First-principles data

Formula	Symmetry	Theory	Remark	V/N [Å³ per atom]	lab value
Hf3NbPt4Ge4	Pm	PBEsol	-	16.3	-
scandium niobate	Cmmm	MACE-MPA-0 (machine-learned potential)	-	12.3	-
rock salt mercury telluride	-	PET-MAD-S 1.6 (machine-learned potential)	-	28.4	HgTe (F-43m): volume 34.01 Å³/atom (diffraction)
black phosphorus	Cmce	rVV10	-	20.4	volume 19.03 Å³/atom (293 K, diffraction)
RbInP	C2/m	r2SCAN	-	29.1	-
F18Li6SiSn2	P3	r2SCAN	-	10.8	-
Ir3Co4	R3m	MACE-MPA-0 (machine-learned potential)	-	12.8	-
AlNb2V3	R-3m	r2SCAN	-	15.2	-
AsSc3Se	P2_1/m	r2SCAN	-	21.8	-
CdLi2SSe2SiTe	Cm	MACE-MPA-0 (machine-learned potential)	-	25.1	-
Co2FeSi	Pm-3m	r2SCAN	-	11.0	-
AsGa6N5	P31m	PBEsol	-	12.8	-
ordered Bi2Te0.5Se2.5	Cm	GFN1-xTB (tight binding)	-	26.5	-
InLaY2	I-4m2	PBEsol	-	28.4	-
AgCsMgS2	Cmme	PBEsol	-	26.5	-
Co2Ga4Zr3	C2/m	r2SCAN	-	16.5	-
Fe2MnNi3	Amm2	PBEsol	-	10.9	-
Bi2Hf6Hg	P-62m	PBEsol	-	22.1	-
Bi3InNi2	P4_2/mcm	r²SCAN+rVV10	-	22.6	-
Al4CaCuPtSr	Pm	PET-OMat-S (machine-learned potential)	-	20.9	-
Ga2Al2BAs5	R3m	PBEsol	-	20.9	-
Pd3Te2	Cmcm	r2SCAN	-	19.8	-
AlGa2Gd3Ni3	Amm2	PBEsol	-	17.5	-
W5Ag3	Immm	EAM (force field)	doubtful: it relaxed to a cell whose proportions differ from the given one's by over 8%	16.8	-
Hf2TiSi2	C2/m	r2SCAN	-	17.4	-
Sc4Ru8Ga2AlIn	I4/mmm	PET-MAD-S 1.6 (machine-learned potential)	-	15.2	-
Ag2PbMnCl6	R-3	HSE06	-	26.7	-
GeMn3	R-3m	PET-OMat-S (machine-learned potential)	-	12.2	-
AgBC4P4	P-43m	r2SCAN	-	27.3	-
VCu3Ru5	Imm2	MACE-MPA-0 (machine-learned potential)	-	13.1	-
AlGa3S4Se2	Cm	r²SCAN-L	-	24.7	-
Fr2Te3Zn2	C2/m	r²SCAN+D3(BJ)	-	37.9	-